Benchmark for VSb2O5 (C2/c)

Density. Measurements give 5.12 g/cm³ (stibivanite) and 5.26 g/cm³ (stibivanite-2M, calculated from X-ray cell). Calculations give 4.52 g/cm³ with PBE.

Volume. Experiment gives 14.76 Å³/atom (diffraction). Calculations give 17.2 Å³/atom with PBE.